Computed values

HSE06@PBE run on α-Li3N finished: theoretical E_gap = 2.08 eV; vs measured: band gap = 2.18 eV (hexagonal alpha-Li3N, single crystal, optical measurement)